Computed values

formula	space group	case	functional	remark	cell volume per atom [Å³/atom]	measured
manganese sulfide	P6_3/mmc	-	LDA	not the ground state; doubtful: it relaxed to a cell whose proportions differ from the given one's by over 8%	12.1	MnS (F-43m): volume = 21.95 Å³/atom (diffraction)
TlI-type AgCl	Cmcm	-	GGA-PBEsol	doubtful: it relaxed to a cell whose proportions differ from the given one's by over 8%	19.0	AgCl (Fm-3m): volume = 21.33 Å³/atom (diffraction)
WMoSe2Te2	P3m1	at 3 GPa	optB88-vdW	-	22.7	-
ScAlO3	R3c	at 2.5 GPa	PET-OMAD-S (machine-learned potential)	-	9.6	ScAlO3 (Pnma) at ambient pressure: volume = 9.30 Å³/atom (diffraction)
ordered In0.5Al0.5P	R3m	P = 8 GPa	GFN1-xTB (tight binding)	-	21.6	-
ordered In0.125Ga0.625Al0.25As	Cm	-	PET-MAD-S 1.6 (machine-learned potential)	-	23.5	-
ordered Sc0.8Al0.2N	R-3m	+1.2% strain applied along the [0001] axis	PET-MAD-S 1.6 (machine-learned potential)	-	10.7	-
TiNbCN	P4/mmm	-	r²SCAN	-	10.4	-